Calculated properties

formula & symmetry & case & experiment & theory & remark & result \\
\hline
TaWMo2Se8 & P-6m2 & - & - & PET-OMat-S (machine-learned potential) & doubtful: it includes the strain energy of another functional's geometry & ΔE$_{f}$ -0.65 eV per atom \\
monoclinic Se & C2/m & at 1.5 gigapascals & - & DFT-PBE & - & Fermi-surface average of v$_{F}$ 5.621 10⁵ m/s \\
tetragonal Pb$_{2}$HfSnO$_{6}$ & I4mm & - & - & DFT-r2SCAN & - & m$_{e}$* 0.32 m_0 \\
tetragonal LiAu$_{3}$ & I4/mmm & - & - & PBE+D3(BJ)+SOC & - & near-Fermi-level density of states (DOS, window half-width ≈ 0.2 eV) 0.244 states/eV per atom; Fermi-surface average of v$_{F}$ 10.33 10⁵ m/s \\
CrCl3 & R-3 & on the lattice of CrBr3 & unstrained CrCl3 (rhombohedral low-temperature phase, R-3): saturation moment per atom = 0.75 μB (in a saturating field, 2 K, magnetization) & DFT (LDA) & - & net magnetic moment μ 0.75 μ_B/atom \\
cubic Sr$_{2}$PbTiO$_{6}$ & Fm$\bar{3}$m & - & - & rSCAN & doubtful: it includes the strain energy of another functional's geometry & ΔE$_{f}$ -2.67 eV per atom \\
MgSiN2 & R-3m & - & - & DFT-PBE & - & mean electronic dielectric constant ε$_{∞}$ 5.108; isotropically averaged refractive index n(λ → ∞) 2.260; n$_{e}$ − n$_{o}$ -0.073 \\
orthorhombic SrBaMn$_{2}$O$_{5}$ & Pmmm & - & - & DFT-PBEsol & - & ΔE$_{f}$ -2.26 eV per atom \\
rhombohedral Pd$_{7}$Ni$_{6}$Hg$_{6}$Al$_{7}$ & R$\bar{3}$ & - & - & DFT-PBE & - & ΔE$_{f}$ -0.33 eV per atom \\
Ge2CO2 & I-4m2 & +1% biaxial strain in the (001) plane, other dimensions held & - & PBE+D3(BJ) & - & static k value 9.2 \\
zinc-blende GaP & F$\bar{4}$3m & - & highest zone-centre phonon = 367 cm⁻¹ (zinc blende, Raman spectroscopy) & DFT-PBE & without LO-TO splitting & top zone-centre optical mode 343 1/cm \\
C11b MoSi$_{2}$ & - & - & volume = 13.42 Å³/atom (diffraction) & DFT-r2SCAN & - & V/N 13.4 Å³ per atom \\